Computed values

hexagonal ordered LaCl₁.₅Br₁.₅ [P-6, No. 174] by PET-MAD-S 1.6 (machine-learned potential) -> lowest optical phonon at the zone centre (negative if imaginary) 77.91 cm⁻¹
trigonal LiNi₂P [P-3c1, No. 165] by DFT-PBE -> largest spin moment on one atom 0.000 μB
tetragonal Mg₄NAsCl₂ [I-4m2, No. 119], same cell size and shape as Mg₄NPCl₂ by HSE06@PBE -> computed band gap 2.35 eV
monoclinic ZrTi₂O₆ [C2, No. 5], -1.5% isotropic strain within the (100) plane by rigid-ion Morse (force field) -> volume 21.2 Å³/atom
orthorhombic PdHg₂Zn [Pmm2, No. 25], +3% isotropic strain within the (001) plane by DFT-PBEsol -> longest distance from Hg to its first shell of neighbours 3.178 Å, strain normal to the (001) plane -5.044 %
orthorhombic MoCr₃ [Cmmm, No. 65] by PBEsol+SOC -> density of states within about 0.2 eV of the Fermi level 0.763 states/eV per atom, mean Fermi velocity 4.798 10⁵ m/s
monoclinic ordered Hf₀.₅Zr₀.₅N [Cm, No. 8] by SevenNet-l3i5 (machine-learned potential) -> transverse speed of sound in a polycrystal 3.459 km/s, elastic Debye temperature 502.3 K
Sr3CdF8 [Pm-3m] by DFT-PBEsol -> hole mass (harmonic mean over directions) 3.800 m_e
trigonal Hg₂Cd₄Se₅Te [P3m1, No. 156] by SevenNet-l3i5 (machine-learned potential) -> formation energy -0.46 eV/atom
rhombohedral Y₂Sc₅N₇ [R-3m, No. 166] by PET-MAD-S 1.6 (machine-learned potential) -> formation energy -2.11 eV/atom
trigonal Si₂CGe [P3m1, No. 156] by GFN1-xTB (tight binding) -> lowest optical phonon at the zone centre (negative if imaginary) 104.2 cm⁻¹
AlN [F-43m], +0.75% biaxial strain in the (111) plane by PET-MAD-S 1.6 (machine-learned potential) -> volume 10.6 Å³/atom [experiment: unstrained AlN (P63mc): volume = 10.43 Å³/atom (diffraction)]
Mo5Al3 [I4/mcm] by PET-OMat-S (machine-learned potential) (remark: without LO-TO splitting) -> highest zone-center phonon 536 cm-1
orthorhombic Pb₂SrTi₃O₉ [Amm2, No. 38], same cell size and shape as Ba₂SrTi₃O₉ by DFT-PBEsol -> computed band gap 2.04 eV
trigonal Rb₂PtSi₂ [P-3m1, No. 164] by DFT-r2SCAN -> density 3.439 g/cm³, mean distance to the nearest neighbour 2.712 Å, lattice constant a 5.968 Å, lattice constant c 6.607 Å, mean distance from the Si site to its first shell of neighbours 2.103 Å
2H-YCuO₂ by GW (G0W0@PBE) -> computed band gap 3.75 eV [experiment: YCuO2 (phase not stated): optical gap = 3.5 eV]
ordered W₀.₅Mo₀.₅S₁.₂₅Se₀.₇₅, freestanding sheet by DFT-PBE -> lattice constant a 3.237 Å, lattice constant b 11.19 Å, mean distance to the nearest neighbour 2.444 Å, height between the outermost atoms 3.483 Å
Cd4S2SeTe [Cm] by DFT-PBE -> hole mass (harmonic mean over directions) 0.266 m_e
AlSb, -3.6% biaxial (001) strain at constant perpendicular cell length by HSE06@PBE -> computed smallest direct gap 2.521 eV [experiment: unstrained AlSb (F-43m): smallest direct gap = 2.3 eV]
trigonal SnZn₅S₆ [P3m1, No. 156] by DFT-PBE -> electron effective mass 0.92 m_e
tetragonal TiInN₂ [P4/mmm, No. 123] by DFT-r2SCAN -> volume 11.2 Å³/atom
monoclinic ordered CdW₀.₅Mo₀.₅O₄ [P2, No. 3] by DFT-PBEsol -> formation energy -1.84 eV/atom
hexagonal CrTi₆C₄Al [P-6m2, No. 187] by PET-OMat-S (machine-learned potential) -> elastic constant C44 90.00 GPa, Poisson's ratio (Hill average) 0.258, longitudinal speed of sound in a polycrystal 8.333 km/s, transverse speed of sound in a polycrystal 4.761 km/s, elastic Debye temperature 680.2 K
rhombohedral Bi₂S₃ [R-3m, No. 166], -0.75% isotropic strain within the (0001) plane by rev-vdW-DF2 -> volume 25.9 Å³/atom [experiment: unstrained Bi2S3 (Pnma): volume = 24.91 Å³/atom (diffraction)]
tetragonal ordered Sn₀.₂₅Si₀.₇₅ [P-4m2, No. 115], -3% isotropic strain within the (001) plane by GFN1-xTB (tight binding) -> energy relative to the unstrained cell 14.76 meV/atom, mean in-plane stress, positive in tension -3.359 GPa
wurtzite ZnS [P63mc] by PET-OMat-S+D3(BJ) (machine-learned potential) -> volume 19.5 Å³/atom [experiment: volume = 19.81 Å³/atom (diffraction)]
Ga3AlP4 [Amm2], -1% biaxial strain in the (001) plane by PW91 -> computed band gap 1.50 eV
NbSSe [P3m1], +1.6% biaxial strain in the (0001) plane by PBE+D3(BJ) -> energy relative to the unstrained cell 6.045 meV/atom, mean in-plane stress, positive in tension 3.360 GPa
In5As4Sb [I-4m2], +0.75% shear strain between [100] and [001] by GFN1-xTB (tight binding) -> energy relative to the unstrained cell -6.282 meV/atom, shear stress -0.062 GPa
HfTiO4 [C2], +2% biaxial strain in the (001) plane by DFT-PBEsol -> volume 12.8 Å³/atom
rock-salt GeSe by SCAN -> shear modulus (Hill average) 47.12 GPa, Young's modulus (Hill average) 113.7 GPa, elastic constant C11 179.1 GPa, elastic constant C12 7.41 GPa, elastic constant C44 30.79 GPa
orthorhombic Li₃PbC₂ [Imm2, No. 44] by DFT-r2SCAN -> density of states within about 0.4 eV of the Fermi level 0.209 states/eV per atom